| crystal | symmetry | case | theory | remark | theoretical E_g [eV] | experiment |
|---|---|---|---|---|---|---|
| theta-Al2O3 | - | sheared by +2.25% between the [100] and [010] axes | WC | - | 4.42 | unstrained Al2O3 (θ, C2/m): band gap 7.4 eV |
| MgBi2O6 | C2/m | - | PBEsol | - | 0.00 | MgBi2O6 (P42/mnm): optical gap 1.61 eV (diffuse reflectance) |
| C9H11NS3 | P1 | - | TASK | - | 3.53 | - |
| HgAg2GeSe2Te2 | C2 | - | r2SCAN | - | 0.20 | - |
| intermetallic CePt4In | F-43m | - | r2SCAN | - | 0.00 | band gap 0 eV (cubic, a metal, no gap) |
| ordered MoS0.25Se0.75Te | Cm | 4 GPa | rev-vdW-DF2 | - | 0.28 | - |
| C32H30O8S2 | P-1 | 1.5 GPa | HISS | - | 1.26 | - |
| intermetallic U2RhIn8 | P4/mmm | - | HISS | not the ground state | 0.00 | band gap 0 eV (a metal, no gap) |
| GaAl3NPAs2 | Cm | - | HSE06 | - | 1.33 | - |
| Mg6Si2NF | Fm-3m | +1.6% (111) biaxial strain | SG4 | - | 0.00 | - |
| CrCo3S4 | P-43m | -1% biaxial strain in the (001) plane | optB88-vdW | - | 0.00 | - |
| copper cobalt tin sulfide (CuCoSnS4) | Imma | - | HSE06 | - | 1.40 | - |
| VZrPbSrO6 | F-43m | - | HSE06 | - | 0.00 | - |
| intermetallic Mg2PdAl | P4/mmm | uniaxial strain ∥ [100]: -2.4% | PBEsol | - | 0.00 | - |
| rock-salt YN | - | +0.8% (110) biaxial strain | SOGGA | - | 0.00 | unstrained YN (Fm-3m): band gap 1.5 eV |
| C14H8S2 | P21/c | 2 GPa | DD-RSH-CAM | - | 3.99 | - |